Calculated properties

crystal	symmetry	case	method	remark	result	expt.
Al3PN2	Cmc21	-	PET-OMat-S (machine-learned potential)	-	ΔH_f -1.05 eV atom⁻¹	-
rock-salt ScSe	-	-	SevenNet-l3i5 (machine-learned potential)	-	average volume per atom 20.6 Å^3/atom	volume 20.09 Å³/atom (diffraction)
2H-SiC	P6₃mc, hexagonal	biaxial ε_∥ = +3%, (0001) plane	GGA-PBE	-	theoretical bandgap 2.33 eV	unstrained SiC (2H, P63mc): band gap 3.3 eV (298 K, indirect, approximate)
TaSi3C4	P3m1	-	GGA-PBE	-	theoretical bandgap 0.00 eV	-
perovskite KMgH₃	-	-0.75% strain applied along the [111] axis	PBE+D3(BJ)	-	directionally averaged hole effective mass (harmonic mean) 0.685 m0; strain energy 0.240 meV/atom; σ (uniaxial, tension positive) -0.695 GPa	-
C15 LaPt2	Fd-3m	-	GGA-PBE	-	average volume per atom 20.2 Å^3/atom	volume 19.63 Å³/atom (diffraction)
trigonal ordered Sc₀.₅In₀.₅N	P3m1, trigonal	biaxial ε_∥ = +2.4%, (0001) plane	GGA-PBE	-	theoretical bandgap 1.12 eV	-
cubic Nb₃Sb	Pm3̄n, cubic	-	GGA-PBE	-	ΔH_f -0.29 eV atom⁻¹	-
tetra-auricupride (AuCu)	-	-	PET-OMAD-S (machine-learned potential)	without LO-TO splitting	maximum zone-center phonon frequency (no LO-TO splitting) 198 cm-1	-
K2NiF4-type Sr₂TiO₄	-	-1.5% strain applied along the [001] axis	rigid-ion Morse (force field)	-	strain energy 1.474 meV/atom; σ (uniaxial, tension positive) -2.300 GPa	-
marcasite-type OsP₂	Pnnm, orthorhombic	-	LDA	-	theoretical direct gap E_g,dir 1.123 eV	-
CuAu-ordered Ga₀.₅Al₀.₅N	P4̄m2, tetragonal	-	GW (G0W0@PBE)	-	theoretical direct gap E_g,dir 4.298 eV	-
zinc-blende AlSb	-	[001], [110] shear strain component = +1.8%	GGA-PBEsol	-	bulk modulus B 54 GPa	unstrained AlSb (zincblende, F-43m): bulk modulus 58.2 GPa
zinc-blende CdSe	-	-	HSE06@PBE	-	theoretical bandgap 1.37 eV	band gap 1.7 eV (zincblende, 300 K)
rock-salt BaSe	Fm3̄m, cubic	under 6 GPa pressure	optB88-vdW	-	average volume per atom 33.0 Å^3/atom	BaSe (Fm-3m) at ambient pressure: volume 35.94 Å³/atom (diffraction)
tetragonal HfNbCSi	P4/mmm, tetragonal	-	PET-OMat-S (machine-learned potential)	without LO-TO splitting	maximum zone-center phonon frequency (no LO-TO splitting) 460 cm-1	-